PET-OMAD-S (machine-learned potential) gives tetragonal Ag2Al2Sr (I4/mmm) (remark: without LO-TO splitting) a highest zone-center phonon of 310 cm⁻¹.

PBEsol gives NiAg (R-3m) (remark: doubtful) a magnetic moment of 0.1 μB per atom.

MACE-MPA-0 (machine-learned potential) gives rhombohedral lanthanum indate (R-3c) (+2% strain along [0001], no Poisson relaxation) an energy relative to the unstrained cell of 3.167 meV/atom and a uniaxial stress, positive in tension of 3.459 GPa.

In experiments on SiC (F-43m), the smallest direct gap is 6.0 eV (cubic, 300 K). GFN1-xTB (tight binding) gives 3C-silicon carbide a theoretical smallest direct gap of 3.830 eV.

PET-OMat-S (machine-learned potential) gives a 2D sheet of MoSSe (in-plane strain: +1.5%, biaxial) an energy relative to the unstrained cell of 5.834 meV/atom and a mean in-plane stress, positive in tension of 2.000 N/m.

PBEsol gives orthorhombic LiO5TiW (Amm2) (remark: doubtful) a density of states within about 0.4 eV of the Fermi level of 0.299 states/eV per atom.

MACE-MPA-0 (machine-learned potential) predicts that monoclinic GeSi5Sn2 (Cm) has an elastic Debye temperature of 323.6 K.

LDA predicts that Bi2AuAlSe5 (P3m1) (on the lattice of Y2AuAlSe5) (remark: doubtful) has a density of states within about 0.2 eV of the Fermi level of 0.164 states/eV per atom.

HSE06 predicts that tetragonal Fe2HfO6Sr (P4/mmm) has a magnetic moment of 1.0 μB per atom.

r²SCAN gives rhombohedral GaIn2LuO6 (R3) a theoretical band gap of 2.7 eV.

Experiment gives unstrained Si (Fd-3m) a volume of 20.02 Å³/atom (298 K, diffraction). PBE gives R8 silicon (-1% uniaxial deformation along [0001]) a volume of 18 Å³ per atom.

LDA gives trigonal Re2SSe7W2 (P3m1) a density of states within about 0.4 eV of the Fermi level of 0.548 states/eV per atom.

Experiment gives HfO2 (P21/c) a volume of 11.53 Å³/atom (diffraction). PBE predicts that orthorhombic hafnium dioxide (Pbcn) has a volume of 12 Å³ per atom.

PBE predicts that TiSiO4 (F-43m) (+3.6% shear strain between [110] and [001]) has an energy relative to the unstrained cell of 2.904 meV/atom and a shear stress of 1.246 GPa.

optB88-vdW predicts that AuBiSSe (R3m) has a density of states within about 0.2 eV of the Fermi level of 0.259 states/eV per atom and a mean Fermi velocity of 4.111 10⁵ m/s.

PBEsol+D3(BJ) predicts that hexagonal strontium stannate (P6_3mc) has a hole mass (harmonic mean over directions) of 1.977 m_e.

TPSS predicts that monoclinic Ru6Ta5Ti (P2/m) (under 6 GPa pressure) has a density of states within about 0.4 eV of the Fermi level of 0.594 states/eV per atom.

r²SCAN predicts that monoclinic C6Ta2VW3 (Cm) has a shortest distance from V to its first shell of neighbours of 2.148 Å and a longest distance from V to its first shell of neighbours of 2.224 Å.

LDA predicts that monoclinic GeRb2Se3 (C2/m) ((001)-plane biaxial strain: +1.5%) has a theoretical band gap of 1.4 eV.

PBE+D3 predicts that SnGeSi2O8 (P3) (+1.6% biaxial strain in the (0001) plane) has a theoretical smallest direct gap of 3.274 eV.

r²SCAN predicts that InBP2 (R3m) (+2.4% biaxial strain in the (0001) plane, other dimensions held) has a theoretical band gap of 0.3 eV.

HSE06@PBE gives trigonal C6GeSi5 (P3m1) (lattice fixed to that of SnSi5C6) a theoretical smallest direct gap of 4.124 eV.

LDA gives orthorhombic ClIIn2 (Amm2) a volume of 30 Å³ per atom.

PBEsol gives ZnSiO3 (Ibam) a longest distance from O to its first shell of neighbours of 1.640 Å.